Simulation summary

With LDA, we obtain for rhombohedral LaAlO3 (space group R-3c) (+1.6% uniaxial strain along [1-100]) (remark: without LO-TO splitting) a top optical phonon of 766 cm⁻¹.
With HSE, we obtain for SrSnO3 (space group Pm-3m, cubic) (keeping the SrTiO3 lattice) a computed band gap of 4.37 eV. Measurements on unstrained SrSnO3 (Pnma) find a band gap of 4.16 eV.
With r²SCAN, we obtain for InGaTe2 (space group I222, orthorhombic) (-4.5% (001) biaxial strain) an energy relative to the unstrained cell of 22.25 meV/atom and a mean in-plane stress, positive in tension of -2.638 GPa.
Calculations on BaN2 (space group C2/c, monoclinic) (uniaxial strain ε = -2.4% along [100]) with GGA-PBEsol yield a volume of 17.6 Å³ per atom. Experiment gives unstrained BaN2 (C2/c) a volume of 18.39 Å³/atom (295 K, diffraction).
Calculations on PbGeSi2O8 (space group C2, monoclinic) with HSE06@PBE yield a computed smallest direct gap of 3.696 eV.
With GGA-PBE, we obtain for B2 PtAl (space group Pm-3m, cubic) (+1.5% (001) biaxial strain) a computed band gap of 0.00 eV. Measurements on unstrained PtAl (cubic chiral B20 (FeSi type), P213) find a band gap of 0 eV (metallic, no gap).
With SevenNet-0 (machine-learned potential), we obtain for Cd3InAlO6 (space group R3m, rhombohedral) (remark: without LO-TO splitting) a top optical phonon of 622 cm⁻¹.
With GGA-PBE, we obtain for NbWS4 (space group P-6m2) a density of states within about 0.2 eV of the Fermi level of 0.423 states/eV per atom.
With AM05, we obtain for CoFe2 (space group Fmmm, orthorhombic) a volume of 11.0 Å³ per atom.
Calculations on CaBrCl (space group P2/m) (-2.4% biaxial strain in the (001) plane) with GGA-PBE yield a mean electron mass of 0.75 electron masses.
With GGA-PBEsol, we obtain for Hf2Co12P7 (space group P-6) (no spin) a lattice constant a of 8.803 Å, a lattice constant c of 3.477 Å, a density of 9.116 g/cm³ and a mean distance to the nearest neighbour of 2.210 Å.
Calculations on Hg8SeS4Te3 (space group Cmm2, orthorhombic) with GGA-PBEsol yield a density of 8.953 g/cm³, a mean distance to the nearest neighbour of 2.716 Å, a lattice constant a of 6.688 Å, a lattice constant b of 10.53 Å, a lattice constant c of 11.56 Å and a mean distance from the Hg site to its first shell of neighbours of 3.351 Å.
Calculations on a sheet of CdNiTiTe4 (isotropic in-plane strain of +1.5%) with GGA-PBE (remark: doubtful) yield a work function of 4.61 eV.
With GGA-PBE, we obtain for Fe3Co2Pd (space group Cmmm) a density of states within about 0.2 eV of the Fermi level of 0.947 states/eV per atom, a spin polarisation near the Fermi level of -72.12 % and a largest spin moment on one atom of 2.943 μB.
With GGA-PBE, we obtain for Cs2MnFeS4 (space group Imm2, orthorhombic) (-2% (001) biaxial strain) (remark: not the ground state) a longest distance from Fe to its first shell of neighbours of 2.215 Å and a strain normal to the (001) plane of 0.482 %.
With r²SCAN, we obtain for In2Al2S5O (space group C2, monoclinic) (uniaxial strain ε = +1% along [100]) a volume of 18.0 Å³ per atom.